Calculated properties

compound  symmetry  case  method  formation enthalpy [eV atom⁻¹]  experiment
Fe5B2 (iron boride)  #15  -  r²SCAN  -0.1  -
Cs3NbPb2Sn3 intermetallic  #63  -  GGA-PBE  -0.2  -
SrCa2Ti2O7 (strontium calcium titanium oxide)  #139  -  r2SCANh  -3.4  -
TiTaFe3Al intermetallic  #186  -  r²SCAN  -0.3  -
KBeH3  P212121  -  r2SCAN+rVV10  -0.3  -
NdRuSi2 (neodymium ruthenium silicide)  #11  -  GGA-PBE  -0.8  -
BaFe2O4  P6322  -  HSE06  -2.1  -
Cu4Zn3 intermetallic  #166  -  r²SCAN  0.0  -
HfTi2N3I3  #59  -  r2SCAN+rVV10  -1.5  -
CsRb3F4  Pm-3m  -  r2SCAN+rVV10  -2.9  -
HfRe2B2C  #123  -  r²SCAN  0.0  -
Ta9W4Os3Se2  P4mm  -  r2SCAN+rVV10  -0.3  -
BaCuSi (barium copper silicide)  #194  -  r²SCAN  -0.3  -
Ca2AlF7 (calcium aluminum fluoride)  #9  -  GGA-PBE  -3.7  -
La3MgC (lanthanum magnesium carbide)  #221  -  r2SCAN+rVV10  -0.1  -
Sr2Pd8Al9 intermetallic  #166  -  GGA-PBE  -0.7  -
NaCo2O4 (sodium cobalt oxide)  #11  -  GGA-PBEsol  -1.3  -
beryllium diphosphide (BeP2)  #33  -  HSEsol  -0.4  -
Tl3O3F  #6  -  r2SCAN+rVV10  -1.0  -
CaLaZn2  Fm-3m  -  r²SCAN  -0.3  -
SrPt2Si (strontium platinum silicide)  #63  -  GGA-PBE  -0.8  -
YBiSe3 (yttrium bismuth selenide)  #160  -  r2SCAN+rVV10  -1.3  -
Sn2Mo3O8 (tin molybdenum oxide)  #160  -  r2SCAN+rVV10  -1.9  -
CsOs2P2  I4/mmm  no spin  r²SCAN  -0.5  -
InReO4F2  P1  -  r2SCAN+rVV10  -2.1  -
silver(I) perrhenate (AgReO4)  #74  treated as non-magnetic  r²SCAN  -1.4  AgReO4 (I41/a): formation enthalpy = -176 kcal/mol (298 K)
CuBe2AlS4 (copper beryllium aluminum sulfide)  #82  -  GGA-PBE  -0.9  -
LaZn4 intermetallic  #139  -  GGA-PBE  -0.3  LaZn4 (Cmcm): formation enthalpy = -0.3358 eV/atom (powder, 298 K, solution calorimetry in liquid tin)
lithium iodide (LiI)  #194  -  r2SCAN+rVV10  -1.4  LiI (Fm-3m): formation enthalpy = -270.41 kJ/mol (298.15 K)
GdMoC2 (gadolinium molybdenum carbide)  #194  -  r²SCAN  -0.2  -
UNI2  #71  -  r2SCAN+rVV10  -1.1  -
LiAcS2 (lithium actinium sulfide)  #166  -  r2SCAN+rVV10  -2.0  -